Simulation summary

With r2SCAN+rVV10, we obtain for BiTiSe2 (R-3m) a volume of 24.3 Å³ per atom. Calculations on O8 Pt3 Sn1 (P2/m) with r²SCAN yield a volume of 11.9 Å³ per atom. Calculations on Sc5Ta2B12 (C2/m) with r²SCAN yield a volume of 10.3 Å³ per atom. Calculations on Ge3 Li2 N4 O4 Zn3 (P-4) with HSE yield a volume of 11.1 Å³ per atom. With HSEsol, we obtain for Cs1 O6 V1 W1 (Cc) a volume of 14.2 Å³ per atom. Calculations on F1 Ga3 H1 O6 Sc2 (P2/m) with r²SCAN yield a volume of 14.9 Å³ per atom. Calculations on LiInO2 (I41/amd) with r²SCAN yield a volume of 10.9 Å³ per atom. Calculations on O4 P1 Y1 (P2_1/c) with r²SCAN yield a volume of 11.3 Å³ per atom. Measurements on O4 P1 Y1 (I41/amd) find a volume of 11.90 Å³/atom (diffraction). Calculations on ScCuAl4 (I4/mmm) with r²SCAN yield a volume of 15.7 Å³ per atom. Calculations on Au3Hg (Pmma) with r²SCAN yield a volume of 20.2 Å³ per atom. Calculations on Be10 N2 O7 (P3m1) with r²SCAN yield a volume of 6.9 Å³ per atom. Calculations on Rb2Si2O5 (R-3) with r²SCAN yield a volume of 17.9 Å³ per atom. With r²SCAN, we obtain for Co3 S4 Zn1 (I-42m) a volume of 18.4 Å³ per atom. With r²SCAN, we obtain for In5 S4 Se2 (R-3m) a volume of 24.2 Å³ per atom. Calculations on Mo1 Se2 (P-6m2) with r2SCAN+rVV10 yield a volume of 20.6 Å³ per atom. Calculations on Dy1 Sb3 Se6 (P2_1/m) with r2SCAN+rVV10 yield a volume of 26.9 Å³ per atom. With r²SCAN, we obtain for Ba2 Cr1 O6 Os1 (Fm-3m) a volume of 12.7 Å³ per atom. Calculations on Fe2SiS4 (P-42m) with r²SCAN yield a volume of 20.0 Å³ per atom. In experiments on Fe2SiS4 (Pnma), the volume is 18.54 Å³/atom (diffraction). Calculations on TaOBr3 (P21/m) with GGA-PBEsol yield a volume of 33.7 Å³ per atom. Calculations on Ga1 Pt4 Zn3 (Pmmm) with optB86b-vdW yield a volume of 14.4 Å³ per atom. Calculations on H12 Rh1 Y4 (Im-3m) with r²SCAN yield a volume of 9.8 Å³ per atom. With r2SCAN+rVV10, we obtain for Cd1 In2 P4 Pb1 (I-4) a volume of 26.1 Å³ per atom. Calculations on Ag1 Al1 S1 Te1 (Cc) with r2SCAN+rVV10 yield a volume of 25.2 Å³ per atom. With r2SCAN+U, we obtain for WO2 (P63/mmc) a volume of 12.0 Å³ per atom. When WO2 (P21/c) is measured, the volume is 11.09 Å³/atom (diffraction). With r²SCAN, we obtain for YTiSbO6 (P312) a volume of 12.5 Å³ per atom. With r2SCAN+U, we obtain for Al1 Be3 Cu1 O5 (R3m) a volume of 8.0 Å³ per atom. With HSE, we obtain for SiC (P-3m1) a volume of 10.4 Å³ per atom. In the lab, SiC (R3m) shows a volume of 10.35 Å³/atom (diffraction). With r²SCAN, we obtain for CoNi3H6 (R3) (no spin) a volume of 6.0 Å³ per atom. Calculations on Be2 Ge3 O8 (C2/m) with r²SCAN yield a volume of 8.8 Å³ per atom. Calculations on Hf1 Mn1 (Pm-3m) with r²SCAN yield a volume of 17.8 Å³ per atom. Calculations on Re1 Si4 Ta1 (F222) with HSE yield a volume of 13.5 Å³ per atom. Calculations on Y2AsN3 (Cm) with r²SCAN yield a volume of 14.3 Å³ per atom.